Task: estimate the DFT-PBEsol result for Zn₃Sn₂Se₅ (I4/mmm, no. 139).
Answer: mean atomic volume 21.7 Å³/atom

Task: estimate the MACE-MPA-0 (machine-learned potential) result for PdNi₇Si₈ (Cm, no. 8) (-1% biaxial strain in the (010) plane).
Answer: mean atomic volume 12.4 Å³/atom

Task: estimate the PET-OMat-S (machine-learned potential) result for tetragonal MoGe₂ (+1.2% biaxial strain in the (100) plane).
Answer: mean atomic volume 15.6 Å³/atom
Experimentally, unstrained MoGe2 (Pnma) has a volume of 15.65 Å³/atom (diffraction).

Q: What does DFT (LDA) give for ScAuAg (I4mm, no. 107)?
A: The mean atomic volume is 17.4 Å³/atom.